Simulation summary

ordered CdSe0.2Te0.8 (I4/mmm); PBEsol; elastic constant C33 97.03 GPa; elastic constant C44 18.45 GPa; Poisson's ratio (Hill average) 0.320; longitudinal speed of sound in a polycrystal 3.487 km/s; transverse speed of sound in a polycrystal 1.793 km/s; elastic Debye temperature 201.5 K
CdHgSSe (P3m1); PBE+D3; elastic constant C33 86.69 GPa; elastic constant C44 9.94 GPa; Poisson's ratio (Hill average) 0.409; longitudinal speed of sound in a polycrystal 3.473 km/s; transverse speed of sound in a polycrystal 1.365 km/s; elastic Debye temperature 154.1 K
Zn3SSe2 (I-4m2); PBE; elastic constant C33 84.06 GPa; elastic constant C44 39.61 GPa; Poisson's ratio (Hill average) 0.295; longitudinal speed of sound in a polycrystal 4.565 km/s; transverse speed of sound in a polycrystal 2.462 km/s; elastic Debye temperature 290.2 K
cadmoselite (CdSe); PBE+rVV10L; elastic constant C33 76.27 GPa; elastic constant C44 11.66 GPa; Poisson's ratio (Hill average) 0.371; longitudinal speed of sound in a polycrystal 3.489 km/s; transverse speed of sound in a polycrystal 1.581 km/s; elastic Debye temperature 172.2 K; vs expt.: C33 83.55 GPa (hexagonal, single crystal, 298 K), C44 13.15 GPa (single crystal, 300 K), Poisson's ratio 0.37, longitudinal speed of sound 3.63 km/s, transverse speed of sound 1540 m/s (hexagonal, class 6mm, piezoelectrically stiffened shear mode v4D), Debye temperature 181 K
K2PdF4 (P4/mmm); PBEsol; elastic constant C33 41.61 GPa; elastic constant C44 11.47 GPa; Poisson's ratio (Hill average) 0.268; longitudinal speed of sound in a polycrystal 3.470 km/s; transverse speed of sound in a polycrystal 1.955 km/s; elastic Debye temperature 246.7 K
Cu2InGaO4 (P-3m1); PBE; elastic constant C33 368.4 GPa; elastic constant C44 23.15 GPa; Poisson's ratio (Hill average) 0.355; longitudinal speed of sound in a polycrystal 5.535 km/s; transverse speed of sound in a polycrystal 2.622 km/s; elastic Debye temperature 374.9 K
SnWSe4 (P-6m2); LDA; elastic constant C33 51.22 GPa; elastic constant C44 9.76 GPa
Pb2TeS (R-3m); LDA; elastic constant C33 76.24 GPa; elastic constant C44 51.10 GPa; Poisson's ratio (Hill average) 0.266; longitudinal speed of sound in a polycrystal 3.430 km/s; transverse speed of sound in a polycrystal 1.938 km/s; elastic Debye temperature 209.3 K
wurtzite BP; PBEsol; elastic constant C33 465.4 GPa; elastic constant C44 133.8 GPa
Mg2SSe (P-4m2); PBEsol; elastic constant C33 63.09 GPa; elastic constant C44 24.39 GPa; Poisson's ratio (Hill average) 0.358; longitudinal speed of sound in a polycrystal 5.263 km/s; transverse speed of sound in a polycrystal 2.477 km/s; elastic Debye temperature 284.4 K
ZrSiTe (P4/nmm); optB88-vdW; elastic constant C33 40.33 GPa; elastic constant C44 27.32 GPa; Poisson's ratio (Hill average) 0.193; longitudinal speed of sound in a polycrystal 4.158 km/s; transverse speed of sound in a polycrystal 2.565 km/s; elastic Debye temperature 295.4 K
NbW2MoS8 (P3m1); GFN1-xTB (tight binding); elastic constant C33 88.56 GPa; elastic constant C44 2.80 GPa
ThGa2C (R-3m); PBEsol; elastic constant C33 114.1 GPa; elastic constant C44 18.15 GPa; Poisson's ratio (Hill average) 0.323; longitudinal speed of sound in a polycrystal 4.185 km/s; transverse speed of sound in a polycrystal 2.142 km/s; elastic Debye temperature 269.7 K
wurtzite CdTe (P63mc); PBE; elastic constant C33 62.37 GPa; elastic constant C44 10.90 GPa; Poisson's ratio (Hill average) 0.336; longitudinal speed of sound in a polycrystal 3.083 km/s; transverse speed of sound in a polycrystal 1.534 km/s; elastic Debye temperature 154.8 K; vs expt.: CdTe (F-43m): Debye temperature 160 K (calorimetric, limit T to 0 K); CdTe (zincblende, F-43m): Poisson's ratio 0.41, longitudinal speed of sound 3.4 km/s (300 K), transverse speed of sound 1.7 km/s (300 K)
rhombohedral perovskite CsGeCl3, cell parameters taken from CsGeBr3; PBEsol+D3; elastic constant C33 18.86 GPa; elastic constant C44 10.98 GPa; Poisson's ratio (Hill average) 0.142; longitudinal speed of sound in a polycrystal 2.570 km/s; transverse speed of sound in a polycrystal 1.660 km/s; elastic Debye temperature 169.9 K
TiSSe (P3m1), on the lattice of HfSSe; rev-vdW-DF2; elastic constant C33 13.21 GPa; elastic constant C44 8.10 GPa; Poisson's ratio (Hill average) 0.108
Th2Al (I4/mcm); PBEsol; elastic constant C33 88.74 GPa; elastic constant C44 42.26 GPa; Poisson's ratio (Hill average) 0.318; longitudinal speed of sound in a polycrystal 3.371 km/s; transverse speed of sound in a polycrystal 1.743 km/s; elastic Debye temperature 193.5 K
GaBP2 (R3m), cell parameters taken from AlBP2; LDA; elastic constant C33 281.4 GPa; elastic constant C44 73.99 GPa; Poisson's ratio (Hill average) 0.203; longitudinal speed of sound in a polycrystal 7.601 km/s; transverse speed of sound in a polycrystal 4.641 km/s; elastic Debye temperature 612.2 K
trigonal Se (P3121); r2SCAN; elastic constant C33 81.14 GPa; elastic constant C44 14.22 GPa; Poisson's ratio (Hill average) 0.270; longitudinal speed of sound in a polycrystal 2.333 km/s; transverse speed of sound in a polycrystal 1.310 km/s; elastic Debye temperature 141.1 K; vs expt.: C33 83.6 GPa (single crystal), C44 14.9 GPa (hexagonal, single crystal, 300 K), Poisson's ratio 0.27 (from measured elastic constants, ultrasonic), longitudinal speed of sound 3350 m/s (293 K), Debye temperature 151.7 K (0 to 4.5 K, calorimetric); Se (amorphous): transverse speed of sound 0.96 km/s (290 K)
wurtzite GaP (P63mc), cell parameters taken from AlP; revPBE+D3(BJ); elastic constant C33 201.5 GPa; elastic constant C44 39.46 GPa
Mo3ReS8 (P-6m2); PBE+D3(BJ); elastic constant C33 65.74 GPa; elastic constant C44 23.08 GPa
Mo3C2Si (P63/mmc); PBEsol; elastic constant C33 397.8 GPa; elastic constant C44 166.0 GPa
WO3 (P4/nmm); PBE; elastic constant C33 149.6 GPa; elastic constant C44 57.03 GPa
w-BN (P63mc); PBE; elastic constant C33 1016 GPa; elastic constant C44 332.4 GPa; Poisson's ratio (Hill average) 0.115; Vickers hardness (empirical estimate) 58.14 GPa; longitudinal speed of sound in a polycrystal 16.00 km/s; transverse speed of sound in a polycrystal 10.55 km/s; vs expt.: Knoop hardness 3400 kgf/mm², or 33.34 GPa (wurtzite), longitudinal speed of sound 16000 m/s (wurtzite, orientational average, inelastic X-ray scattering), transverse speed of sound 11450 m/s (wurtzite, orientational average, inelastic X-ray scattering); BN (cubic, F-43m): Poisson's ratio 0.15